With HSEsol, we obtain for Cs2LiInCl6 [P-3m1] a computed minimum direct band gap of 4.943 eV.
Calculations on the magnesium zinc oxide Mg3ZnO4 [C2/m, #12] with r²SCAN yield an enthalpy of formation of -2.7 eV atom⁻¹.
Calculations on the tantalum gallium silicide Ta4GaSi [I422, #97] (lattice parameters set to Zr4GaSi values) with r²SCAN yield a density of states within about 0.2 eV of the Fermi energy of 0.589 states/eV per atom, an intraband plasma frequency ω_p (isotropic average) of 3.120 eV, an in-plane Drude plasma frequency of 2.290 eV, a Drude plasma frequency for light polarized along c of 4.327 eV, an orientationally averaged ρλ figure of merit of 18.88 10⁻¹⁶ Ω m² and a resistivity–mean free path product in the basal plane of 30.93 10⁻¹⁶ Ω m².
With PBE0, we obtain for the thallium nickel bromide Tl2NiBr5 [I4mm, #107] a magnetization M of 0.1 μB/atom.
Calculations on MnW2S4Se2 [P3m1, #156] with r2SCAN+rVV10 (remark: not the ground state) yield a ρ of 6.741 g/cm^3, a mean nearest-neighbour (NN) spacing of 2.433 Å, a cell parameter a of 3.220 Å, a unit cell dimension c of 19.45 Å and a mean Mn-site bond distance (CN = 6) of 2.464 Å.
Calculations on Tl2Ga2S3Te [P3m1] (at 1 GPa) with optB88-vdW yield a mean atomic volume of 27 Å^3/atom.
Calculations on magnesium telluride (MgTe) [R3m, #160] (under 0.5 GPa pressure) with r²SCAN yield a mean atomic volume of 33 Å^3/atom. When MgTe (P63mc) at ambient pressure is measured, the volume is 33.00 Å³/atom (diffraction).
Calculations on HgNaSbO4 [I-4, #82] with WC yield a computed energy gap of 1.2 eV.
With HISS, we obtain for IrNi [P4/mmm] (on the lattice of IrRh) a density of states within about 0.2 eV of the Fermi energy of 0.679 states/eV per atom, a spin polarization near E_F of -61.57 % and a highest spin magnetic moment among all atomic sites of 1.228 μ_B.
Calculations on argon (Ar) [Pm-3n, #223] with LDA yield a mean atomic volume of 30 Å^3/atom.
Calculations on the La-Ir-Al compound LaIr2Al2 [I4/mmm, #139] (lattice parameters set to LaIr2Ga2 values) with r²SCAN yield a density of states within about 0.2 eV of the Fermi energy of 0.486 states/eV per atom, an intraband plasma frequency ω_p (isotropic average) of 4.571 eV, an in-plane Drude plasma frequency of 3.667 eV, a Drude plasma frequency for light polarized along c of 5.982 eV, an orientationally averaged ρλ figure of merit of 14.26 10⁻¹⁶ Ω m² and a resistivity–mean free path product in the basal plane of 21.57 10⁻¹⁶ Ω m².
With r2SCAN-L, we obtain for Al3NPAs [Imm2, #44] (under 10 GPa pressure) a computed energy gap of 0.9 eV.
With HSE, we obtain for Nb3Si5As [C2, #5] an enthalpy of formation of -0.6 eV atom⁻¹.
With r²SCAN, we obtain for TaNb2Au6 [R-3m] a lowest zone-centre optic mode frequency (negative when imaginary) of 51.46 cm-1.
Calculations on Mg4S2SeTe [C2/m] with PET-OMat-S (machine-learned potential) yield a VRH shear modulus G of 39.28 GPa, a Hill-averaged Young's modulus of 96.36 GPa, a Poisson's ratio (Hill) of 0.227, a longitudinal sound speed in the polycrystalline material of 5.500 km s⁻¹, a shear sound speed (polycrystalline) of 3.270 km s⁻¹ and a Debye temperature from elastic constants of 392.0 K.
Calculations on the Pt-Au compound PtAu [P-3m1, #164] with HSE yield a computed energy gap of 0.0 eV. When Au0.5Pt0.5 (alloy) is measured, the band gap is 0 eV (metallic, no gap).
With HSE06+D3(BJ), we obtain for the sodium platinum iodide Na2PtI6 [R-3, #148] (uniaxial strain ∥ [11-20]: -1.5%) a computed energy gap of 1.6 eV.
With HSE, we obtain for the Sc-Pd-Ag compound Sc4PdAg [Cmmm, #65] a lowest zone-centre optic mode frequency (negative when imaginary) of 48.14 cm-1.
With vdW-DF3-opt2, we obtain for Zn3CdSe3Te [R3m, #160] a mean atomic volume of 26 Å^3/atom.
With PET-OMat-S (machine-learned potential), we obtain for the Fe-Pt compound Fe2Pt [Fd-3m, #227] (remark: without LO-TO splitting) a top zone-centre optical mode of 359 cm-1.
With PET-OMat-S (machine-learned potential), we obtain for beta-niobium subnitride a lowest zone-centre optic mode frequency (negative when imaginary) of 134.2 cm-1.
With GGA-PBEsol, we obtain for the tantalum niobium vanadium carbide TaNb4VC3 [P3m1, #156] a mean atomic volume of 13 Å^3/atom.
Calculations on Cd3Pb2S3Te2 [R3m, #160] with r²SCAN (remark: without LO-TO splitting) yield a top zone-centre optical mode of 258 cm-1.
With PET-OMat-S (machine-learned potential), we obtain for the Ti-Mo-Zn compound Ti2MoZn [Fm-3m, #225] an elastic modulus C44 of 38.31 GPa, a Poisson's ratio (Hill) of 0.385, a longitudinal sound speed in the polycrystalline material of 5.220 km s⁻¹, a shear sound speed (polycrystalline) of 2.259 km s⁻¹ and a Debye temperature from elastic constants of 303.4 K.